{"compound": "2H-silver aluminum oxide", "system": "under uniaxial strain of +2.25% in the [1-100] direction", "measured": "unstrained AgAlO2 (P63/mmc): volume = 11.09 Å³/atom (diffraction)", "method": "PET-OMAD-S+D3(BJ) (machine-learned potential)", "average volume per atom [Å3/atom]": 10.9}